Simulation summary

r²SCAN predicts that Rh3Pd4As10P4 [P2_1/c] has a ΔEf of -0.46 eV/atom. r²SCAN predicts that Ge5As4 [Pnma] has a net spin moment of 0.00 μB/atom. HSE predicts that BaMgO2 [P3_121] has an average volume per atom of 16.9 Å^3/atom. GGA-PBEsol gives a (11-20) slab of Zr3V2Si3C [P6_3/mcm] a work function of 4.28 eV. r²SCAN predicts that a (100) slab of CdSnN2 [Pna2_1] has a surface energy of 1.43 J/m2. r²SCAN+rVV10 gives beta-GeS2 [P2_1/c] a calculated density of 2.93 g/cm^3, a decomposition energy (negative if stable) of 8 meV atom⁻¹ and an atomization energy per atom of 3.80 eV/atom. When it is measured, the density is 2.935 g/cm³ (α (high-temperature form)). When GeS2 (phase not stated) is measured, the cohesive energy is 3.63 eV per atom (heats of formation). r²SCAN predicts that Zr13Nb6C18O2 [R-3m] has an average volume per atom of 12.4 Å^3/atom. r²SCAN gives CaYPt2 [P4/mmm] a ΔEf of -1.14 eV/atom. r²SCAN gives a (101) slab of TiV47Ga15BC16 [Pm] a surface energy of 2.27 J/m2. HSE predicts that herzenbergite (SnS) has a computed bandgap of 1.12 eV. In experiments on SnS (Pnma), the band gap is 1.1 eV (orthorhombic, approximate). r²SCAN predicts that YRh2B2 [Fddd] has a calculated density of 7.37 g/cm^3, a decomposition energy (negative if stable) of 24 meV atom⁻¹, an atomization energy per atom of 6.22 eV/atom and a density of states at the Fermi level of 0.39 per eV per atom. r²SCAN predicts that Fe3Co2 [R-3m] has a ΔEf of -0.16 eV/atom. r²SCAN predicts that the (0001) surface of Rh3Ge2 [P-3m1] has a surface energy of 1.54 J/m2. r²SCAN predicts that a (211) slab of ScFeRh2 [Fm-3m] has a surface energy of 2.02 J/m2. HSE predicts that La4PtSe3 [Cmmm] has a computed bandgap of 0.00 eV. HSE gives Li2PtS2 [Cmc2_1] a computed bandgap of 2.00 eV. r²SCAN gives Ba2Nb4O7 [I4/mmm] a ΔEf of -2.69 eV/atom. r²SCAN+rVV10 gives MgBe3Te4 [Pmc2_1] an average volume per atom of 24.9 Å^3/atom. r²SCAN+D4 predicts that a (10-11) slab of LiTa2S6 [P-31m] has a work function of 6.09 eV. r²SCAN gives LaMoO4Cl [Pc] a net spin moment of 0.00 μB/atom. r²SCAN predicts that Co5AlTe2 [I4/mmm] has a calculated density of 6.82 g/cm^3, a decomposition energy (negative if stable) of 143 meV atom⁻¹, an atomization energy per atom of 4.02 eV/atom and a density of states at the Fermi level of 0.59 per eV per atom. r²SCAN gives Ti2Os3Ge [P-3m1] a ΔEf of -0.57 eV/atom. r²SCAN gives VW2ReO12 [P-1] a computed minimum direct band gap of 1.98 eV. r²SCAN gives Li4Mg3O5 [R-3m] a net spin moment of 0.00 μB/atom. r²SCAN+U predicts that K3Mo4O12 [C2/m] has an average volume per atom of 18.1 Å^3/atom. r²SCAN gives Pd2GaGe [P2_1] an average volume per atom of 15.1 Å^3/atom. r²SCAN+rVV10 predicts that Be12Hf13Te12 [Pmmn] has a compression modulus of 63 GPa. r²SCAN predicts that ThZr2 [P6/mmm] has a calculated density of 8.51 g/cm^3, a decomposition energy (negative if stable) of 122 meV atom⁻¹, an atomization energy per atom of 5.65 eV/atom and a density of states at the Fermi level of 0.83 per eV per atom. the study of adsorption in BEEF-vdW (on RPBE's structures) predicts that the (001) surface of K3Ir6Ge5Si [Imm2] (slab: large) has a standard deviation of the hydrogen adsorption energy over the BEEF-vdW ensemble of 0.11 eV, a BEEF-vdW ensemble spread in ΔE_ads(CO) of 0.17 eV and a Bayesian error estimate (BEEF-vdW) for the difference in hydrogen and CO adsorption energies of 0.18 eV. r²SCAN gives La4N2S3 [Pnnm] a calculated density of 5.25 g/cm^3, a decomposition energy (negative if stable) of -47 meV atom⁻¹ and an atomization energy per atom of 6.01 eV/atom. RPBE gives a (001) slab of Ba5Ta4O14 [Amm2] a RPBE adsorption energy of H of -0.42 eV. r²SCAN predicts that beta-Si3N4 has a high-frequency dielectric constant ε∞ (r2SCAN) of 4.00. As measured, it has an electronic permittivity of 4.